First-principles data

According to r²SCAN, Sc$_{3}$TaO$_{7}$ [Cmcm] has a ρ of 5.64 g/cm^3 and a cohesive energy of 7.17 eV atom⁻¹.

According to HSE, magnesium fluoride [Fd$\bar{3}$m] has a computed lowest direct bandgap of 8.58 eV. In the lab, MgF2 (P42/mnm) shows a band gap of 12.0 eV.

According to r2SCAN+rVV10, Sn$_{2}$Te$_{2}$Se [C2/m] has a ρ of 6.23 g/cm^3, a decomposition energy ΔE$_{d}$ (compound minus competing phases) of 29 meV per atom, a cohesive energy of 3.21 eV atom⁻¹ and a density of states at the Fermi level of 0.37 per eV per atom.

According to r²SCAN, nickel tantalate [P4$_{2}$/mnm] has a maximum local magnetic moment of 1.66 Bohr magnetons, a J$_{s}$ of 0.00 T and a FM stabilisation energy against the most favourable competing order of -7 meV per magnetic atom. Measurements on NiTa2O6 (P42/mnm) find an ordered moment of 1.6 μB (for Ni, 1.5 K, neutron powder diffraction).

At the HSE level, SnSb2O6(OH)2 [C2/m] shows a computed bandgap energy of 2.46 eV.

At the r²SCAN level, Pt$_{8}$Sn [P$\bar{3}$1m] shows a volume per atom of 15.7 A^3/atom.

According to r²SCAN, a (100)-oriented CoNiSi$_{2}$ surface [Pmn2$_{1}$] has a γ$_{surf}$ of 2.20 J m⁻².

According to an optimally tuned hybrid (PBE-based, with a spin-orbit correction), NaAgAl$_{2}$F$_{8}$ [Amm2] has a computed difference between the minimum direct gap and the fundamental gap with the optimally tuned hybrid functional of 0.00 eV.

According to HSE06+D3, K$_{7}$AsS$_{2}$ [Imma] has a net magnetic moment μ of 0.00 μB per atom.

At the r2SCAN+rVV10 level, zinc-blende InAs [F-43m] shows a formation energy per atom of -0.36 eV atom⁻¹. In the lab, it shows a formation enthalpy of -58.6 kJ/mol (298 K).

At the r²SCAN level, a (001)-oriented Y$_{2}$MoN$_{4}$ surface [Pnma] shows a γ$_{surf}$ of 1.46 J m⁻².

According to r2SCAN+rVV10, GdIn$_{31}$As$_{32}$ [P$\bar{4}$3m] (remark: the magnetic order is undecided) has a net magnetic moment μ of 0.11 μB per atom.